Simulation summary

r²SCAN run on PdLiRbF6 (#149) (remark: doubtful) finished: electron effective mass = 6.75 m_e
r2SCAN+D3(BJ)-ATM run on AlCaNO (#26) finished: electron effective mass = 0.39 m_e
PBEsol run on Tl2HgSiSe4 (I-42m), +3% biaxial strain in the (100) plane finished: strain energy Es = 8.019 meV/atom, average of the two in-plane principal stresses (tension taken as positive) = 1.579 GPa
MACE-MPA-0 (machine-learned potential) run on Sn2CuBa (#166) finished: arithmetic mean of the Voigt and Reuss shear moduli = 17.96 GPa, E_VRH = 46.13 GPa, C11 = 65.89 GPa, C12 = 20.36 GPa, C13 = 23.68 GPa, C33 = 54.34 GPa
r²SCAN run on SrCa3Ag6Al2 (R3m) finished: formation energy = -0.28 eV/atom
r2SCAN+rVV10 run on P2Te (#11) (remark: doubtful: it includes the strain energy of another functional's geometry) finished: formation energy = 0.12 eV/atom
MACE-MPA-0 (machine-learned potential) run on Ba3O2Se (#164) finished: arithmetic mean of the Voigt and Reuss shear moduli = 23.59 GPa, E_VRH = 61.00 GPa, C11 = 75.10 GPa, C12 = 37.82 GPa, C13 = 33.13 GPa, C33 = 84.18 GPa
LDA (VWN) run on vanadium(IV) sulfide (#166), same cell size and shape as NbS2 finished: total magnetic moment per atom = 0.27 μB/atom
SevenNet-l3i5 (machine-learned potential) run on BiAg3Se4 (#215) (remark: without LO-TO splitting) finished: top zone-centre optical mode = 162 cm⁻¹
vdW-DF-cx run on iron thiogermanate (#121) finished: total magnetic moment per atom = 0.00 μB/atom
PBEsol run on BiTaTi2 (#123) finished: Debye temperature from elastic constants = 313.9 K
LDA run on PdSr3Ba (#221) finished: mean density of states in a window of roughly ±0.2 eV centred on EF = 0.770 states/eV per atom, arithmetic mean of the Voigt and Reuss shear moduli = 11.79 GPa, E_VRH = 30.18 GPa, C11 = 43.58 GPa, C12 = 12.47 GPa, C44 = 9.79 GPa
r2SCAN+D3(BJ) run on Ga4In2Te3SSe2 (#8) finished: average volume per atom = 29.2 Å³/atom
r2SCAN+D3(BJ) run on Mo2WS5Te (#156), ε_biax = +0.5% in the (0001) plane finished: theoretical bandgap energy = 0.00 eV
PBEsol run on AlNbO4 (P21/c) (remark: doubtful) finished: electron effective mass = 0.73 m_e
HISS run on Li6S2Se (#139) finished: average volume per atom = 16.0 Å³/atom
r²SCAN run on ordered Ga0.5Al0.5P (#115), ε_biax = -0.5% in the (001) plane finished: strain energy Es = 0.499 meV/atom, average of the two in-plane principal stresses (tension taken as positive) = -0.746 GPa
r²SCAN run on ordered MgTe0.75Se0.25 (#25) finished: εs = 7.2
WC run on TaMgSb (#129) finished: mean density of states in a window of roughly ±0.2 eV centred on EF = 0.755 states/eV per atom
LDA run on PtS-type platinous oxide finished: mean density of states in a window of roughly ±0.4 eV centred on EF = 0.288 states/eV per atom
EAM (force field) run on Ag3Al5 (Amm2) (remark: doubtful: it relaxed to a cell whose proportions differ from the given one's by over 8%) finished: average volume per atom = 16.7 Å³/atom
rMS-RPBEl run on Zr2GaC (R3m) finished: average volume per atom = 17.1 Å³/atom
SCAN run on AgTi2 (#139) finished: formation energy = -0.09 eV/atom; vs measured: formation enthalpy -6.901 kJ/mol (powder, direct synthesis calorimetry)
r²SCAN run on Cd3ZnS3Se (P3m1) finished: average volume per atom = 24.7 Å³/atom